Calculated properties

When Cu₄Au₅In (space group #123) is calculated with r²SCAN, the cell volume per atom is 15.5 Å^3/atom.
When CrNpF₆ (space group #148) is calculated with r2SCAN+U, the cell volume per atom is 15.1 Å^3/atom.
When Bi₃ScSe₆ (space group #11) is calculated with r2SCAN+rVV10, the cell volume per atom is 27.4 Å^3/atom.
When Sc₄CSeS₂ (space group #10) is calculated with r²SCAN, the cell volume per atom is 17.2 Å^3/atom.
We ran r²SCAN on Zr5GeSb3 (space group P63/mcm) and found that its cell volume per atom is 21.2 Å^3/atom.
When AgCuCdSiS₄ (space group #82) is calculated with r²SCAN, the cell volume per atom is 20.6 Å^3/atom.
When Pd₉CuAg₂ (space group #123) is calculated with r²SCAN, the cell volume per atom is 15.0 Å^3/atom.
When La2InF2 (space group I4/mmm) is calculated with r²SCAN, the cell volume per atom is 22.6 Å^3/atom.
When CaNiSn₃ (space group #107) is calculated with r²SCAN, the cell volume per atom is 23.7 Å^3/atom.
We ran r²SCAN on La₅AlSi₂ (space group #140) and found that its cell volume per atom is 29.5 Å^3/atom.
When Na₂Sn(CO₃)(SO₄) (space group #11) is calculated with r²SCAN, the cell volume per atom is 14.7 Å^3/atom.
We ran r2SCAN+rVV10 on PdGa₂I₄Br₂Cl₂ (space group #12) and found that its cell volume per atom is 33.6 Å^3/atom.
When Sr₃Se₂S (space group #71) is calculated with r2SCAN+rVV10, the cell volume per atom is 29.3 Å^3/atom.
When Sr₃LaCu₂O₈ (space group #38) is calculated with r²SCAN, the cell volume per atom is 13.0 Å^3/atom.
We ran r²SCAN on Sc₂Ni₄Al₃ (space group #64) and found that its cell volume per atom is 14.3 Å^3/atom.
We ran r2SCAN+rVV10 on Sn₄SiAs₆ (space group #9) and found that its cell volume per atom is 26.4 Å^3/atom.
We ran r²SCAN on VFeSi (space group #62) and found that its cell volume per atom is 12.4 Å^3/atom.
When Ni₅Pd₇ (space group #12) is calculated with r²SCAN, the cell volume per atom is 13.4 Å^3/atom.
When Na₅OsO₄N (space group #63) is calculated with r²SCAN, the cell volume per atom is 13.6 Å^3/atom.
We ran r2SCAN+U+rVV10 on haydeeite (Cu₃Mg(OH)₆Cl₂) and found that its cell volume per atom is 10.6 Å^3/atom. In experiments on it, the volume is 10.88 Å³/atom (293 K, diffraction).
We ran r²SCAN on CaAg₄F₆ (space group #1) and found that its cell volume per atom is 14.4 Å^3/atom.
When Y₃MgPt₈ (space group #160) is calculated with r²SCAN, the cell volume per atom is 18.3 Å^3/atom.
We ran r2SCAN+rVV10 on Li₂Tl₂GeTe₄ (space group #42) and found that its cell volume per atom is 29.0 Å^3/atom.
We ran r²SCAN on Sr₃CaSn₄O₁₂ (space group #6) and found that its cell volume per atom is 13.1 Å^3/atom.
When AgV₄S₈ (space group #12) is calculated with r²SCAN, the cell volume per atom is 19.0 Å^3/atom.
We ran r2SCAN+rVV10 on BaAu₂Br₈ (space group #97) and found that its cell volume per atom is 32.9 Å^3/atom.
When Ag₃AuF₆ (space group #14) is calculated with r²SCAN, the cell volume per atom is 15.0 Å^3/atom.
When La₃IrAu (space group #2) is calculated with r²SCAN, the cell volume per atom is 29.5 Å^3/atom.
When C₅H₅N₅O₅ (space group #15) is calculated with r2SCAN+rVV10, the cell volume per atom is 8.9 Å^3/atom. As measured, it has a volume of 9.46 Å³/atom (293 K, diffraction).
When Pt₉ZnSb₂ (space group #123) is calculated with r²SCAN, the cell volume per atom is 16.0 Å^3/atom.
We ran r²SCAN on Ba2Pd6PtGe (space group C2/m) and found that its cell volume per atom is 21.8 Å^3/atom.
When CaPd₂Pt (space group #166) is calculated with r²SCAN, the cell volume per atom is 18.3 Å^3/atom.